Computed values

orthorhombic VNiSi [Pnma, no. 62] by r2SCAN → largest atomic moment 1.34 μB, magnetisation 0.00 T, size of the spin polarisation at Fermi level 0.00 %, lead of parallel spins over the best other order -42 meV per magnetic atom
orthorhombic CuAsO₄ [Cmcm, no. 63] by r2SCAN → largest atomic moment 1.00 μB, magnetisation 0.00 T, size of the spin polarisation at Fermi level 0.00 %, lead of parallel spins over the best other order -37 meV per magnetic atom
pyrochlore Lu2V2O7 [Fd-3m] by r2SCANh → largest atomic moment 0.83 μB, magnetisation 0.19 T, lead of parallel spins over the best other order 7 meV per magnetic atom [experiment: ordered moment 0.97 μB (powder, for V, 5 K, SQUID saturation moment per V), saturation moment per atom 0.169 μB (pyrochlore, 4.2 K)]
triclinic CaRuO₄ [P-1, no. 2] by r2SCAN → largest atomic moment 0.80 μB, magnetisation 0.00 T, lead of parallel spins over the best other order -17 meV per magnetic atom